Task: estimate the GGA-PBE result for HfTiCl8 [P2] (remark: doubtful).
Answer: directional harmonic mean hole mass ⟨1/m_h*⟩⁻¹ 2.033 m₀

Task: estimate the PBEsol+D3(BJ) result for Si6GeC5 [P31m] (+3% uniaxial strain along [11-20]).
Answer: calculated minimum vertical band gap 1.417 eV

Q: What does GFN1-xTB (tight binding) give for rutile (O2Ti) (-0.75% equibiaxial strain in (001))?
A: The volume is 9.2 Å^3/atom.
Measurements on unstrained O2Ti (P42/mnm) find a volume of 10.40 Å³/atom (diffraction).

Task: estimate the PW91 result for AlGa2InO6 [Cm] (3 GPa).
Answer: effective mass of electrons 0.24 m₀